Calculated properties

DFT-PBEsol gives La2CdO4 [Cmce] an E_f of -2.7 eV atom⁻¹.
DFT-HSE06 predicts that Pt₂Sn₅ [No. 166] has an E_f of -0.4 eV atom⁻¹.
DFT-PBEsol gives Au6Mn5 [Immm] (at 8 GPa) an a of 4.251 Å, a unit-cell edge length b of 6.317 Å, a unit cell dimension c of 12.44 Å, a ρ of 14.48 g/cm^3, an average distance from each atom to its closest neighbor of 2.613 Å and a shortest Au nearest-neighbour distance of 2.556 Å.
DFT-HSE06 predicts that AuPd₂NiSn₂ [No. 156] has a softest optical mode frequency at q = 0 (negative if unstable) of 51.93 1/cm.
HSE06+D3 predicts that CHN₅O₃ [No. 9] (remark: doubtful: two programs disagree under rVV10) has a unit-cell edge length b of 9.108 Å. In the lab, it shows a = 7.995, b = 9.14, c = 6.227 Å (single crystal, 173 K, single-crystal X-ray diffraction, on the paper's own axes).
MACE-MPA-0 (machine-learned potential) gives W3Mo4 [Fmm2] (+1.6% uniaxial strain along [001]) a V/N of 16 A^3/atom.
DFT (LDA) gives Ti₂AlC MAX phase an average DOS within approximately ±0.2 eV of the Fermi level of 0.347 states/eV per atom.
BEEF-vdW predicts that Cr3Se4 [R-3] (remark: doubtful: the average over energy may be far from the value at the Fermi level itself, and can even change the other way) has an average DOS within approximately ±0.4 eV of the Fermi level of 0.762 states/eV per atom.
MACE-MPA-0 (machine-learned potential) gives Pt₃ZnSb₂ [No. 63] a V/N of 20 A^3/atom.
SevenNet-0 (machine-learned potential) predicts that Ba₂ZnSeO₆ [No. 225] (uniaxial strain ε = +1.2% along [001]) has a V/N of 13 A^3/atom.
DFT-r2SCAN predicts that NiAs-type MgTe [P63/mmc] (-1% uniaxial strain along [11-20]) has a harmonic mean of the directional hole effective masses of 0.427 m_e, a strain-induced change in total energy of 0.571 meV atom⁻¹ and an axial stress under uniaxial loading (tensile positive) of -0.702 GPa.
DFT-HSE06 gives Ag2Bi2ZrO4Se2 [I4/mmm] a computed direct band gap of 1.893 eV and a median of the optical transition energies of 5.015 eV.
MS1 predicts that TiNiCu₂ [No. 216] has a V/N of 12 A^3/atom.
DFT-r2SCAN gives Hf₂Ni₄ZnGa [No. 164] (uniaxial strain ε = -1.6% along [11̄00]) a reflectivity R(λ = 589 nm) of 47.66 %, a real refractive index (589 nm) of 2.650, an Im(ñ) at 589 nm of 2.633, a real refractive index (193 nm) of 1.464 and an Im(ñ) at 193 nm of 2.256.
DFT-HSE06 gives Hf₂TiMoN₂ [No. 38] an E_f of -1.1 eV atom⁻¹.
DFT-PBEsol predicts that InWN3 [Pmc21] (+3% biaxial strain in the (001) plane) has a unit-cell edge length b of 6.258 Å, a unit cell dimension c of 5.510 Å, a ρ of 8.924 g/cm^3, an average distance from each atom to its closest neighbor of 1.944 Å, a shortest N nearest-neighbour distance of 1.809 Å and a distance from nitrogen to the furthest atom in its first coordination sphere of 1.993 Å.
DFT-r2SCAN gives Hg₄Zn₂Se₅Te [No. 156] an a of 4.283 Å, a unit cell dimension c of 21.35 Å, a ρ of 7.124 g/cm^3 and an average distance from each atom to its closest neighbor of 2.607 Å.
DFT-HSE06 gives SrMg2Sb2O8 [R-3] (+2.25% biaxial strain in the (0001) plane, other dimensions held) a computed direct band gap of 3.742 eV, a harmonic mean of the directional hole effective masses of 2.986 m_e, a strain-induced change in total energy of 8.586 meV atom⁻¹ and a half-trace of the in-plane stress tensor (compression negative) of 4.574 GPa.
AM05 gives Ta₂Cr₃Ru [No. 166] an average DOS within approximately ±0.2 eV of the Fermi level of 1.466 states/eV per atom.
DFT-PBEsol gives RaMnTeO6 [P312] a νH of 0.313, a polycrystalline longitudinal sound velocity of 5.037 km/s, a transverse elastic wave velocity in the polycrystal of 2.630 km/s and a Debye temperature from elastic constants of 355.1 K.
HSE06+D3(BJ) predicts that VTaCS₂ [No. 156] has a stiffness matrix element C33 of 122.0 GPa, a stiffness matrix element C44 of 36.47 GPa and a νH of 0.214.
TM gives CdZr₂Mo [No. 123] an E_f of -0.1 eV atom⁻¹.
BLYP predicts that ordered Mg₀.₂₅Zn₀.₇₅Se [No. 115] has a softest optical mode frequency at q = 0 (negative if unstable) of 59.80 1/cm.
DFT-PBEsol predicts that Fe4CoIn2 [R-3m] has an average DOS within approximately ±0.2 eV of the Fermi level of 0.652 states/eV per atom, a near-EF spin polarization of -19.99 %, a maximum local spin moment of 2.424 Bohr magnetons, a magnetocrystalline anisotropy K per atom (K > 0 for an easy axis) of -0.016 meV atom⁻¹, a magnetocrystalline anisotropy energy per unit volume (positive values favor an easy axis) of -0.190 MJ/m³ and an atomic orbital magnetic moment (most magnetic element) of 0.058 Bohr magnetons.